Calculated properties

Formula, Space group, System, lab value, Functional, Remark, Result
Ca₂Ni₃CuSiGe, "P3m1, no. 156", 1 + 1 superlattice, -, SevenNet-0 (machine-learned potential), -, shear modulus (Hill average) 30.58 GPa; Young's modulus (Hill average) 79.27 GPa; elastic constant C11 169.5 GPa; elastic constant C12 69.75 GPa; elastic constant C13 25.26 GPa; elastic constant C33 72.98 GPa
HfTiCo₂B₆, "Amm2, no. 38", 1 + 1 superlattice, -, r²SCAN, -, mean distance from Hf to its 12 nearest neighbours 2.431 Å
Ba₄Sr₆PdPt, "Pmmm, no. 47", 1 + 1 superlattice, -, MS-PBEl, doubtful: it includes the strain energy of another functional's geometry, formation energy -0.24 eV per atom
MgAlY₆C₂, "P4/mmm, no. 123", 2 + 2 superlattice, -, PBEsol, -, density of states within about 0.4 eV of the Fermi level 0.739 states/eV per atom
AlGa, Amm2, 3 + 3 superlattice, -, PBEsol, -, theoretical band gap 0.00 eV
Cd3Hg3S4Se2, P1, 2 + 2 superlattice, -, PBEsol, -, volume 26.3 Å³ per atom
WFe₃, "Cmcm, no. 63", -, -, PBEsol+DMFT, -, theoretical band gap 0.00 eV
Ca₂Co₂SnSi, "P2₁/m, no. 11", 2 + 2 superlattice, -, r²SCAN, doubtful: it includes the strain energy of another functional's geometry, formation energy -0.35 eV per atom
CeAuGe, "P6₃mc, no. 186", -, "ordered moment = 1.1 μB (for Ce, neutron powder diffraction)", r²SCAN, -, largest spin moment on one atom 0.763 μB
ZnGaPO, "Pmc2₁, no. 26", -, -, r²SCAN, -, density 4.834 g/cm³; mean distance to the nearest neighbour 2.110 Å; lattice constant a 3.611 Å; lattice constant b 5.945 Å; lattice constant c 5.828 Å; mean distance from Ga to its 2 nearest neighbours 2.058 Å
C15 TaV₂, -, -, -, PBEsol, -, formation energy -0.11 eV per atom
YCu₂Ni₂In, "Imm2, no. 44", 1 + 1 superlattice, -, PBEsol, -, volume 14.6 Å³ per atom
Ti₃Sn, "Pmmn, no. 59", -, -, r²SCAN, -, density of states within about 0.4 eV of the Fermi level 1.035 states/eV per atom
Nb₅RuSi₂, "P4̄m2, no. 115", -, -, r²SCAN+D3(BJ)-ATM, -, density of states within about 0.4 eV of the Fermi level 0.486 states/eV per atom
Rh₂Ag, "P3̄m1, no. 164", -, -, PBEsol, -, elastic constant C33 342.3 GPa; elastic constant C44 64.08 GPa; Poisson's ratio (Hill average) 0.313; longitudinal speed of sound in a polycrystal 5.284 km/s; transverse speed of sound in a polycrystal 2.757 km/s; elastic Debye temperature 376.8 K
Fe₄MnCoPt₂, "P6̄m2, no. 187", 1 + 1 superlattice, -, optB88-vdW, doubtful, volume 12.7 Å³ per atom
Ca₆Mg₂CN, "P4/mmm, no. 123", 1 + 1 superlattice, -, LDA, -, density of states within about 0.4 eV of the Fermi level 0.850 states/eV per atom
Pd₃CuIn, "C2/c, no. 15", -, -, r²SCAN+SOC, doubtful: it includes the strain energy of another functional's geometry, formation energy -0.37 eV per atom
ZrNi₂Si₂, "I4/mmm, no. 139", -, -, PBEsol, -, density of states within about 0.4 eV of the Fermi level 0.600 states/eV per atom
CuHg₂GaSe₄, "I4̄2m, no. 121", -, -, r²SCAN, -, volume 25.5 Å³ per atom
rock-salt calcium oxide, "Fm3̄m, no. 225", -, "volume = 13.92 Å³/atom (298 K, diffraction)", PBEsol, -, volume 13.6 Å³ per atom
Ba₄AgAuO₄F₂, "C2/m, no. 12", -, -, rev-vdW-DF2, doubtful: it includes the strain energy of another functional's geometry, formation energy -2.47 eV per atom
cubic perovskite lanthanum aluminate, -, -, -, GW (G₀W₀@HSE06), -, median energy of the optical transitions 11.08 eV
Ca₂La₂Zn₂Al, "R3m, no. 160", 4 + 4 superlattice, -, HISS, -, theoretical band gap 0.00 eV
CoCu3, I4/mmm, -, -, HISS, -, density of states within about 0.4 eV of the Fermi level 0.222 states/eV per atom; spin polarisation near the Fermi level -6.09 %; largest spin moment on one atom 1.960 μB
β-molybdenum digermanide, "I4/mmm, no. 139", -, -, LDA, -, density of states within about 0.4 eV of the Fermi level 0.256 states/eV per atom
Co₁₀CuPd, "P6̄m2, no. 187", 1 + 1 superlattice, -, SevenNet-l3i5 (machine-learned potential), -, shear modulus (Hill average) 70.23 GPa; Young's modulus (Hill average) 186.9 GPa; elastic constant C11 292.8 GPa; elastic constant C12 170.3 GPa; elastic constant C13 99.65 GPa; elastic constant C33 328.3 GPa
Zn₂C, "Fm3̄m, no. 225", -, -, r²SCAN, doubtful: two programs disagree under PBEsol, refractive index at 589 nm 4.106
HfZrNi₄Si₄, "Cmmm, no. 65", 1 + 1 superlattice, -, optPBE-vdW, -, density of states within about 0.4 eV of the Fermi level 0.592 states/eV per atom
HfTiFe₈Zn₂, "P4̄m2, no. 115", 1 + 1 superlattice, -, PBEsol, doubtful, density 9.102 g/cm³; mean distance to the nearest neighbour 2.450 Å; lattice constant a 4.698 Å; lattice constant c 6.645 Å; mean distance from Ti to its 16 nearest neighbours 2.771 Å; mean distance from Hf to its 16 nearest neighbours 2.802 Å
NbZnCd2, P4/mmm, -, -, LDA, -, density of states within about 0.4 eV of the Fermi level 0.442 states/eV per atom
Ti4CrMoCo2, P4/mmm, 1 + 1 superlattice, -, MACE-MPA-0 (machine-learned potential), -, formation energy -0.23 eV per atom